DFT results

crystal	theory	remark	Cr spin moment [Bohr magnetons]	measured
rhombohedral chromium(III) bromide	revPBE+D3	D3 may have made this false	2.79	ordered moment 2.74 μB (rhombohedral layered, for Cr, 6 K, neutron powder diffraction)
orthorhombic heptachromium tricarbide	B3LYP	-	2.88	-